Computed values

scheelite-type CaMoO$_4$ was studied in DD-RSH-CAM, where its calculated largest gap near E$_F$ equals 6.433 eV and its calculated gap between the highest occupied and lowest unoccupied levels equals 6.433 eV. Experiment gives it a band gap of 4.5 eV (tetragonal scheelite, single crystal, optical absorption). Within HISS, ZrO2 (C2/m) is found to have a calculated largest gap near E$_F$ of 6.598 eV and a calculated gap between the highest occupied and lowest unoccupied levels of 6.598 eV. In experiments on ZrO2 (phase not stated), the band gap is 5.8 eV. SnGeSe$_4$ (Pc) was studied in DFT-r2SCAN, where its calculated largest gap near E$_F$ equals 1.868 eV and its calculated gap between the highest occupied and lowest unoccupied levels equals 1.868 eV. Cobalt replacing tin in Sr2PbO4-type Cd$_2$SnO$_4$ (1 in 4) was studied in HISS, where its calculated largest gap near E$_F$ equals 2.933 eV, its calculated gap between the highest occupied and lowest unoccupied levels equals 2.933 eV, its M$_{tot}$ per cell equals 1 Bohr magnetons and its largest local magnetic moment (spin contribution) equals 1.153 Bohr magnetons.